HSE12 predicts that Cr2PdCu intermetallic (space group P4/mmm) (remark: doubtful: it relaxed to a cell whose proportions differ from the given one's by over 8%) has a cell volume per atom of 14.9 Å3/atom.
Experimentally, AgGaS2 (I-42d) has a volume of 21.30 Å³/atom (diffraction). PBEsol predicts that tetragonal silver gallium sulfide has a cell volume per atom of 20.9 Å3/atom.
r2SCAN+rVV10 gives LiYbRhSb (space group F-43m) a cell volume per atom of 17.8 Å3/atom.
PET-OMat-S (machine-learned potential) predicts that AgSnBi (space group P-43m) has a cell volume per atom of 28.0 Å3/atom.